Calculated properties

* AlGaAsSb in Pm, no. 6: DFT (PBE) calculated electronic band gap 0.00 eV
* WSSe in R3m, no. 160, 2D sheet, 3 layers: rSCAN (remark: doubtful) electron affinity 3.39 eV
* Mg3H2Cl4, (100)-oriented film, about 7 Å thick (on the ordered crystal's own axes), with Br for the outermost Cl: DFT (PBEsol) calculated direct band gap 4.248 eV
* Co2B in I4/mcm: DFT (PBEsol) lattice parameter a 4.915 Å, c-axis lattice parameter 4.192 Å, calculated density 8.441 g/cc, mean NN distance 2.105 Å, shortest nearest-neighbor distance 2.096 Å [measured: a = 5.014, c = 4.219 Å (Guinier powder XRD), density 8100 kg/m³]
* ZrTiSi4 in Amm2, no. 38, V_Si^{0} center (site 1 of 4), 30-atom cell, from the pure elements: PW91 (remark: doubtful: it includes the strain energy of another functional's geometry) E_f 0.99 eV
* MgZnO2 in Cm, no. 8, Mn_Mg center (site 1 of 2), 1 in 9: r2SCAN meta-GGA net spin magnetisation per cell 5 μ_B, max. atomic spin moment m_s 4.429 μ_B
* GaS, V_S^{0} center in a sheet, 36-atom cell, S-rich: PET-OMat-S (machine-learned potential) E_f 2.66 eV
* HfTiGa2As2 in C2, no. 5, Zr_Ti center, 1 in 6: PET-OMAD-S (machine-learned potential) substitutional energy -0.50 eV
* alpha-GeSe: HSEsol calculated largest energy gap near the Fermi level 1.385 eV, calculated HOMO-LUMO gap 1.385 eV [measured: band gap 1.14 eV (orthorhombic, single crystal)]
* zinc-blende GaN in F-43m, no. 216, (110) face, 11.0 Å film: Stillinger-Weber (force field) γ_surf 2.42 J m-2
* In4GaAs5 in R3m, no. 160: DFT (PBEsol) frequency of the lowest Γ-point optical mode (negative values denote imaginary frequencies) 31.09 cm⁻¹
* Ga2AlPSb2 in P3m1: PET-OMAD-S (machine-learned potential) frequency of the lowest Γ-point optical mode (negative values denote imaginary frequencies) 40.66 cm⁻¹
* MoSTe, 2D sheet: PBE0@PBE calculated electronic band gap 2.39 eV
* Si2CGe in Pmn2_1, no. 31, (100) face, 8.4 Å film: DFT (PBE) γ_surf 0.57 J m-2
* LaNiSi in I41md, (110) surface, 5.8 Å film: PET-OMat-S (machine-learned potential) γ_surf 1.07 J m-2
* Ag3SnP7 in P2_1/m, no. 11, (010) face, 5.5 Å film: MACE-MPA-0 (machine-learned potential) γ_surf 0.52 J m-2
* In2GaP3 in I-4m2, no. 119, (100) face, 8.1 Å film: PBEsol+D3(BJ) electron affinity 3.94 eV
* HfPdSi in Pnma, (010) surface, 7.7 Å film: revPBE calculated electronic band gap 0.00 eV
* Pb2Si3C5 in C2, no. 5: DFT (PBE) hole conductivity effective mass (directional harmonic mean) 0.534 m_e, arithmetic mean of the Voigt and Reuss shear moduli 119.9 GPa, VRH-averaged elastic modulus E 286.2 GPa
* LiGeSi in R3m, no. 160, (11-20) face, 9.7 Å film: PBEsol+D3(BJ)+SOC work function φ 4.31 eV
* SnGeO4 in P-3m1, no. 164, V_Ge^{0} center, 24-atom cell: DFT-LDA net spin magnetisation per cell 4 μ_B, max. atomic spin moment m_s 0.540 μ_B
* Ta3Mo in Fm-3m: PET-MAD-S 1.6 (machine-learned potential) θ_D^el 245.9 K
* CaZn3O4 in Amm2, no. 38, N_O center (next to 2 Ca and 2 Zn), 12.5% N: HSE06@PBE calculated largest energy gap near the Fermi level 2.406 eV, calculated HOMO-LUMO gap 2.406 eV, net spin magnetisation per cell 1 μ_B, max. atomic spin moment m_s 0.282 μ_B
* W3Mo4 in C2/m, (110) surface, 8.6 Å film: DFT (PBEsol) γ_surf 3.49 J m-2
* In2PSb in P3m1, no. 156, (11-20) face, 4.4 Å film: DFT (PBE) γ_surf 0.28 J m-2
* IrNiGeSi in Pmm2: DFT-LDA (remark: doubtful: it includes the strain energy of another functional's geometry) heat of formation -0.39 eV atom⁻¹
* LaAsTe in Pnma, no. 62: r2SCAN meta-GGA lattice parameter a 7.934 Å, b lattice parameter 4.199 Å, c-axis lattice parameter 10.40 Å, calculated density 6.546 g/cc, mean NN distance 3.008 Å, shortest nearest-neighbor distance 2.640 Å [measured: a = 7.835, b = 4.172, c = 10.299 Å (153 K, diffraction, on the paper's own axes)]
* NaLi2Sc3N3Cl3 in Cm, no. 8, (010) face, 15.0 Å film: DFT (PBEsol) mean NN distance 2.186 Å, slab thickness between the outermost nuclei 15.97 Å, shortest nearest-neighbor distance 1.863 Å
* CdZnCl4 in P2/m, no. 10: PET-OMat-S+D3(BJ) (machine-learned potential) heat of formation -1.33 eV atom⁻¹
* Li3TaO4 in Pmn21, neutral Ta interstitial, 32-atom cell: DFT (PBEsol) largest displacement of a host atom 1.485 Å
* Co6Pd in C2/m, no. 12, (100) face, 8.4 Å film: vdW-DF-C09 DOS within ~0.2 eV of E_F 1.119 states/eV per atom, electron spin polarization in an energy window around E_F -71.87 %, max. atomic spin moment m_s 1.887 μ_B
* Y2O3 in R-3c, no. 167: DFT (PBEsol) (remark: doubtful: it includes the strain energy of another functional's geometry) heat of formation -3.65 eV atom⁻¹ [measured: Y2O3 (C): formation enthalpy -1905.3 kJ/mol (298 K)]